DFT results

NbLa3O7 (Cmcm), -3% strain applied along the [100] axis
functional: DFT (PBE)
direction-averaged hole mass mh (harmonic mean): 2.507 m₀
energy relative to the unstrained structure: 7.138 meV per atom
axial stress under uniaxial loading (tensile positive): -4.817 GPa

SnHfO4 (Cmmm), +2% strain applied along the [010] axis
functional: MACE-MPA-0 (machine-learned potential)
volume: 13 Å³/atom

SnSi3C4 (P-43m), (111)-plane biaxial strain: -1%
functional: GFN1-xTB (tight binding)
volume: 12 Å³/atom

Au5Sr (P6/mmm), -1.5% strain applied along the [0001] axis
functional: DFT (PBE)
remark: without LO-TO splitting
highest optical phonon frequency at Γ: 162 cm^-1

zinc-blende gallium phosphide (F-43m)
functional: PBEsol+D3(BJ)
volume: 20 Å³/atom
experimental value: volume = 20.24 Å³/atom (diffraction)

silica (Pccn), (100)-plane biaxial strain: +3%, cell clamped out of plane
functional: Vashishta (force field)
energy relative to the unstrained structure: 6.751 meV per atom
average in-plane stress (σxx + σyy)/2 (tensile > 0): 2.494 GPa

sulfur (P3121), (0001)-plane biaxial strain: +2.25%, cell clamped out of plane
functional: r2SCAN+D4
energy relative to the unstrained structure: 1.057 meV per atom
average in-plane stress (σxx + σyy)/2 (tensile > 0): 0.359 GPa

Bi6SrBa (P4/mmm)
functional: DFT (PBEsol)
lowest zone-center optical phonon frequency (negative if imaginary): 30.86 cm^-1

GaInPdLa (Cmmm)
functional: revPBE
calculated VBM–CBM gap: 0.0 eV

AgScGe (P-62m)
functional: PET-OMat-S (machine-learned potential)
E_form: -0.6 eV atom⁻¹

CoNi3Si8 (Cmmm), +0.5% biaxial strain in the (001) plane
functional: WC
calculated VBM–CBM gap: 0.0 eV

TiZn2 (Fd-3m), started as R32
functional: DFT-LDA
remark: doubtful: it includes the strain energy of another functional's geometry
total energy with respect to the P63/mmc structure: -8.33 meV per atom

SnTa3O6 (P63/mcm)
functional: DFT (PBE)
remark: doubtful
DOS within ~0.4 eV of EF: 0.234 states/eV per atom

Zn3O2Se (Imm2)
functional: DFT (PBE)
D_calc: 5.550 g/cc
nearest-neighbor distance averaged over all atoms: 2.081 Å
unit-cell edge length a: 3.539 Å
unit-cell edge length b: 10.62 Å
c-axis lattice parameter: 4.889 Å
average nearest-neighbor distance at the 4-coordinate Se site: 2.442 Å

InSc2YN4 (P4mm), (001)-plane biaxial strain: -2.25%
functional: DFT (PBEsol)
remark: without LO-TO splitting
highest optical phonon frequency at Γ: 592 cm^-1

Mn4LuP12 (Im-3)
functional: DFT (PBE)
net magnetization: 0.3 Bohr magnetons per atom